Simulation summary

hexagonal Cr3N (space group P6322), -4.5% biaxial strain in the (0001) plane; DFT-PBEsol; computed E_gap 0.00 eV
CrB-type zirconium monosilicide, +3% biaxial strain in the (010) plane; DFT-PBEsol; computed E_gap 0.00 eV [experiment: unstrained ZrSi (B27, Pnma): band gap = 0 eV (metallic, no gap)]
rhombohedral ordered Ge0.5Si3.5C (space group R3m), at 2 GPa; r2SCAN+SOC; computed E_gap 0.00 eV
Hf2MoPt (space group Fm-3m); r2SCAN+D3(BJ); computed E_gap 0.00 eV
BaMgCu2 (space group R-3m), on the lattice of BaMgAu2; DFT-HSE06; computed E_gap 0.00 eV
trigonal BaOsAsO6 (space group P312); DFT-HSE06 (remark: not the ground state); computed E_gap 1.41 eV
epsilon-bismuth(III) oxide, +1.5% biaxial strain in the (100) plane; DFT-HSE06; computed E_gap 3.28 eV [experiment: unstrained Bi2O3 (P21/c): band gap = 2.8 eV (approximate)]
trigonal TiPt2Se4Te2 (space group P-3m1); r2SCAN+D3(BJ); computed E_gap 0.00 eV
hexagonal FeNiP (space group P-62m), +1.8% shear strain between [11-20] and [0001]; vdW-DF-C09; computed E_gap 0.00 eV
rhombohedral Cd7STe6 (space group R-3m); MGGAC; computed E_gap 0.00 eV
orthorhombic CuSbSe (space group Pmn21); DFT-r2SCAN; computed E_gap 0.00 eV
MgCdSe2 (space group P-4m2), -1.2% biaxial strain in the (001) plane; DFT-r2SCAN; computed E_gap 2.04 eV
orthorhombic Ta2NbCN2 (space group Ama2), on the lattice of Ta2VCN2; AM05; computed E_gap 0.00 eV
rhombohedral CSi3 (space group R-3m); DFT-HSE06; computed E_gap 0.00 eV
TiS2 (space group R3m); r2SCAN+D3(BJ) (remark: doubtful: the gap is so narrow that the bands may be crossed or inverted); computed E_gap 0.06 eV [experiment: TiS2 (P-3m1): band gap = 0.3 eV (give or take 0.1, an indirect gap, at an unstated temperature, by angle-resolved photoemission, on a nearly stoichiometric sample)]
tetragonal SrCuSeF (space group P4/nmm), +2% uniaxial strain along [110]; HISS; computed E_gap 2.92 eV [experiment: SrCuSeF (P4/nmm): band gap = 2.8 eV (film, UV-vis-NIR optical transmission)]
tetragonal TiRu2Al3 (space group P4/mmm); DFT-HSE06; computed E_gap 0.00 eV
LaCuZn2Ge (space group Fmm2); DFT-HSE06; computed E_gap 0.00 eV
BeZnS2 (space group P-4m2), +1.5% uniaxial strain along [001]; DFT-HSE06; computed E_gap 4.07 eV
Ba2Mg2As2O (space group I4/mmm); r2SCAN0; computed E_gap 1.81 eV
tetragonal YCu3P (space group P4mm); DFT-r2SCAN; computed E_gap 0.00 eV
BeZn4SeTe4 (space group Imm2), +1% biaxial strain in the (100) plane; DFT-r2SCAN; computed E_gap 1.81 eV
Be2SiGeP3Sb (space group P1); r2SCANh; computed E_gap 1.11 eV
tetragonal Al2SiSe (space group I-42d); DFT (LDA); computed E_gap 1.04 eV